formula	space group	case	theory	remark	mean atomic volume [Å³/atom]	measured
Ag5PO4Te	P4/nmm	-	AM05	-	15.9	-
Ga8Bi4As3Sb	P3m1, no. 156	-	r²SCAN	-	28.1	-
BaVAs2O8	C2/m	-0.5% biaxial strain in the (001) plane	r²SCAN	-	14.3	unstrained BaVAs2O8 (P21/c): volume = 13.99 Å³/atom (diffraction)
CH6N3O4Re	P-1, no. 2	-	rVV10	-	10.2	volume = 10.30 Å³/atom (100 K, diffraction)
Pd12Ag3Sn	P4/mmm, no. 123	-	GGA-PBEsol	-	15.2	-
VW3Se5Te3	P3m1, no. 156	-	LDA	doubtful	21.1	-
titanium tritelluride	P4/mmm, no. 123	-1% equibiaxial strain in (110)	r²SCAN	-	28.4	-
Zr2CrAg	P4/mmm, no. 123	-	revTPSS	-	18.1	-